First-principles data

Compound	Space group	Method	Remark	Result	expt.
AgCoCl₂	P3̄m1	r2SCAN+rVV10	-	highest magnetic moment on any atom 1.89 μB; magnetization 0.00 T; FM stabilisation energy against the most favourable competing order -1 meV per magnetic atom	-
Ba4Bi3F17	R-3	PBE0	-	computed minimum vertical gap between the valence and conduction bands 7.33 eV; mass density 6.56 g cm⁻³; formation energy with respect to competing phases 7 meV atom⁻¹	-
Ca4YO(BO3)3	Cm	DFT-r2SCAN	-	formation enthalpy -3.24 eV/atom	-
Sr₃GeO₄(O₂)	P4̄2m	DFT-HSE06	-	formation enthalpy -2.21 eV/atom	-
LaBiS3	Pnma	HSE06+D3	-	computed minimum vertical gap between the valence and conduction bands 1.86 eV	-
Rb₂CoMnSe₄	C2	DFT-r2SCAN	-	atomic volume 29.9 Å³/atom	-
SiO2	I-4m2	DFT-HSE06	-	computed band gap 7.47 eV	SiO2 (quartz, P3121): band gap 9.0 eV (approximate)
KCu₃Si₄O₁₂	C2/m	DFT-r2SCAN	the magnetic order is undecided	highest magnetic moment on any atom 0.83 μB; magnetization 0.20 T; Fermi-level spin polarization magnitude 100 %; FM stabilisation energy against the most favourable competing order 0.0 meV per magnetic atom	-
FeB2O4	C2	r2SCAN+U	-	highest magnetic moment on any atom 3.38 μB; magnetization 0.00 T; FM stabilisation energy against the most favourable competing order -4 meV per magnetic atom	-
LiAlSiI6Br2	P213	DFT-HSE06	-	computed minimum vertical gap between the valence and conduction bands 3.94 eV	-
Cs2AgF5	C2/m	DFT-r2SCAN	-	net spin moment 0.00 μB/atom	-
GdNi₃B₂	P6/mmm	DFT-r2SCAN	-	computed band gap 0.00 eV	-
MnSn	P4/mmm	DFT-r2SCAN	-	mass density 7.25 g cm⁻³; crystal binding energy relative to isolated atoms 3.16 eV/atom; DOS at EF 0.52 per eV per atom	-
EuPt₅	P6/mmm	DFT-r2SCAN	-	net spin moment 0.00 μB/atom	-
orthorhombic FeS₂	-	DFT-PBE	-	computed minimum vertical gap between the valence and conduction bands 1.14 eV	-
MgAl₂S₄	I4̄	DFT-HSE06	-	net spin moment 0.00 μB/atom	-
LiBO₂	P2₁/c	r2SCAN+rVV10	-	atomic volume 9.1 Å³/atom	volume 9.26 Å³/atom (diffraction)
K2HfZr3O9	P21/m	DFT-r2SCAN	-	computed band gap 3.92 eV	-
Y₃Co₂Si₇	Amm2	DFT-r2SCAN	-	formation enthalpy -0.63 eV/atom	-
TmCo₃B₂	P6/mmm	DFT-r2SCAN	4f moments left out	energy of antiparallel relative to parallel spins with identical cell and atomic positions -8.8 meV per magnetic atom; change in E_AFM − EFM per 1% volume expansion -0.43 meV per magnetic atom; ratio of local moment magnitudes in the ferromagnetic state to those in the antiferromagnetic state 0.78; excess volume ΔV/V of the FM configuration over the antiparallel configuration -0.15 %	-
antifluorite Na₂Te	-	HSE06 under pressure (with r2SCAN's cells and pressures)	-	HSE06 band gap volume deformation potential -2.95 eV; HSE06 minimum direct gap deformation potential dE_g^dir/d ln V -2.95 eV	-
orthorhombic PdSe₂	-	r2SCAN+rVV10	-	E_exf 26.4 meV Å⁻²; monolayer ionization potential 5.61 eV; areal magnetization of an isolated monolayer 0 μB per nm²; computed smallest direct bandgap minus fundamental bandgap of an isolated layer 0.09 eV; computed ΔEg (free-standing 1L − bulk) 1.61 eV	-
Na3Mn4Sb4	P4mm	DFT-r2SCAN	-	atomic volume 26.3 Å³/atom	-
Ti₂CuAlB₅	Cmcm	DFT-r2SCAN	-	net spin moment 0.00 μB/atom	-
Gd₃Si₅B	P6̄2m	DFT-PBE	-	highest magnetic moment on any atom 6.92 μB; magnetization 0.00 T; Fermi-level spin polarization magnitude 0.0 %; FM stabilisation energy against the most favourable competing order -42 meV per magnetic atom	-
Bi₂TcO₅	C2/m	DFT-HSE06	-	computed band gap 2.55 eV	-
MnF₃	Pnma	r2SCAN+U	-	highest magnetic moment on any atom 3.30 μB; magnetization 0.89 T; FM stabilisation energy against the most favourable competing order 4 meV per magnetic atom	MnF3 (monoclinic, C2/c): ordered moment 4 μB (for Mn, 4.2 K)
Li2MgS2	P3m1	DFT-r2SCAN	-	formation enthalpy -1.52 eV/atom	-
Mn(OH)₃·H₂O	P2₁	r2SCAN+U+rVV10	-	atomic volume 7.3 Å³/atom	-
Ti2ReB2	P4/mbm	DFT-r2SCAN	-	net spin moment 0.00 μB/atom	-
KCuC2	P42/mmc	DFT-r2SCAN	-	formation enthalpy 0.23 eV/atom	-
KHB₂O₄	P1	DFT-HSE06	-	net spin moment 0.00 μB/atom	-